HSE06 gives Hf2SbAsBi2 [P4mm] (remark: doubtful) an average DOS within approximately ±0.4 eV of the Fermi level of 0.182 states/eV per atom.

HSE06 predicts that Nb3RuCN3 [Pm] (on the lattice of Mo3RuCN3) has a calculated band gap Eg of 0.00 eV.

HISS predicts that Ti2AlC MAX phase [P63/mmc] has an average DOS within approximately ±0.2 eV of the Fermi level of 0.231 states/eV per atom.

r²SCAN gives BeZnSe2 [P-4m2] a calculated minimum direct band gap of 3.020 eV.

DD-RSH-CAM+SOC gives corundum-type In2O3 ((11-20)-plane biaxial strain: +1.5%, cell clamped out of plane) a calculated minimum direct band gap of 3.510 eV. Experiment gives unstrained In2O3 (cubic, Ia-3) a band gap of 2.8 eV.

r²SCAN gives Ta5Mo2 [I4/mmm] a volume of 17.2 A^3/atom.

HSE06 gives Li2PtH4 [I4/mmm] an E_form of -0.50 eV atom⁻¹.

PBEsol gives In4N2PSb [P3m1] (constrained to the In4N2PAs lattice) (remark: without LO-TO splitting) a highest Γ-point phonon frequency of 504 cm⁻¹.

B3LYP gives α-PtO2 [P63mc] a calculated band gap Eg of 3.24 eV. Measurements on PtO2 (P-3m1) find a band gap of 1.3 eV (film, optical).

AM05 predicts that Y3GeTe2 [P-3m1] has a volume of 27.2 A^3/atom.

PBEsol gives BaTlSb [Cmc21] (remark: doubtful) a static k value of 18.4.

DD-r2SCANH predicts that gamma-P3N5 (-1% strain applied along the [100] axis) has a calculated minimum direct band gap of 5.560 eV.

vdW-DF gives Y2Ru4Ge2AsP [Amm2] a calculated band gap Eg of 0.00 eV.

optB86b-vdW gives Rh4Sb3AsSe4 [R3] (remark: doubtful: it includes the strain energy of another functional's geometry) a mixing enthalpy with respect to P213 RhSbSe and P213 RhAsSe of 16.56 meV/atom.

r²SCAN predicts that Ba3SrAu2O4I2 [Cm] has a volume of 27.8 A^3/atom.

r²SCAN gives Ti2GaN [R-3m] (at a pressure of 20 GPa) a lattice parameter a of 2.897 Å, a cell parameter along the c axis of 19.38 Å, a density ρ of 6.349 g/cm^3, an average nearest-neighbor distance ⟨dNN⟩ of 2.190 Å, a shortest Ga–neighbor distance in the first coordination shell of 2.668 Å and a distance from gallium to the furthest atom in its first coordination sphere of 2.897 Å. Measurements on Ti2GaN (hexagonal, P63/mmc) at ambient pressure find a density of 5.73 g/cm³ (calculated from lattice parameters).

PBEsol gives BaSr2Pb3S6 [C2/m] a calculated band gap Eg of 1.66 eV.

PBEsol predicts that InAl2N3 [I-4m2] (at a pressure of 10 GPa) (remark: without LO-TO splitting) has a highest Γ-point phonon frequency of 756 cm⁻¹.

PBEsol0 predicts that CuInAl3GaS8 [R3m] has a calculated minimum direct band gap of 2.615 eV.

HISS predicts that MnRh2Al3 [P4/mmm] ((001) biaxial strain, ε = -1.5%) has an average DOS within approximately ±0.2 eV of the Fermi level of 0.243 states/eV per atom, a spin polarization near EF of -52.03 %, a maximum local spin moment of 3.818 Bohr magnetons, a strain energy of 4.244 meV/atom and an average in-plane stress (tensile positive) of -2.902 GPa.

SevenNet-0+D3(BJ) (machine-learned potential) predicts that LaHfSbO6 [P312] has an elastic stiffness constant C44 of 55.69 GPa, a νH of 0.323, a polycrystalline longitudinal sound velocity of 5.417 km s⁻¹, a S-wave velocity of the polycrystalline material of 2.768 km s⁻¹ and a Debye temperature ΘD from the average sound velocity of 379.8 K.

r²SCAN gives PbCl2 [P21/m] ((100) biaxial strain, ε = +1%) (remark: without LO-TO splitting) a highest Γ-point phonon frequency of 191 cm⁻¹.

PBEsol gives Au6Sn2BiSb3 [Amm2] a volume of 23.0 A^3/atom.

GFN1-xTB (tight binding) predicts that AlIn3N4 [P-43m] (remark: without LO-TO splitting) has a highest Γ-point phonon frequency of 461 cm⁻¹.

r²SCAN predicts that Ti6Zn2As [P-62m] has an average DOS within approximately ±0.2 eV of the Fermi level of 0.860 states/eV per atom.

PBEsol gives TaGe2 [P4/nmm] a ρ0λ along c of 47.45 10⁻¹⁶ Ω m².

PET-MAD-S 1.6 (machine-learned potential) gives ZrWN [Imma] a volume of 13.5 A^3/atom.

r²SCAN predicts that BeCu2PbSe4 [I-42m] (constrained to the BeCu2GeSe4 lattice) has an average DOS within approximately ±0.2 eV of the Fermi level of 0.268 states/eV per atom.

revM06 gives CrSi2 [Fddd] ((001) biaxial strain, ε = +3%) a calculated minimum direct band gap of 2.557 eV, a strain energy of 18.83 meV/atom and an average in-plane stress (tensile positive) of 8.395 GPa. In the lab, unstrained CrSi2 (P6222) shows a smallest direct gap of 0.67 eV (optical absorption).

r2SCAN+rVV10 gives FeC2N2S2 [C2/m] (+1.5% uniaxial strain along [100]) (remark: not the ground state) a lattice parameter a of 10.70 Å, a b of 3.673 Å, a density ρ of 2.463 g/cm^3, an average nearest-neighbor distance ⟨dNN⟩ of 1.425 Å, a shortest S–neighbor distance in the first coordination shell of 1.644 Å and a distance from sulfur to the furthest atom in its first coordination sphere of 1.644 Å. Measurements on FeC2N2S2 (C2/m) find a = 10.63, b = 3.742, c = 6.168 Å (10 K, neutron powder diffraction, on the paper's own axes).

PBEsol gives BaPdH2 [R-3m] a conduction-band effective mass of 0.30 m_e.

SOGGA predicts that W2IrPt [P4/mmm] has an orientationally averaged unscreened plasma frequency of 6.273 eV, a bare in-plane plasma frequency ωp,ab of 6.927 eV, a mean ρ0 × λ over crystal directions of 9.965 10⁻¹⁶ Ω m², an ab-plane ρ × λ of 8.321 10⁻¹⁶ Ω m² and a ρ0λ along c of 16.48 10⁻¹⁶ Ω m².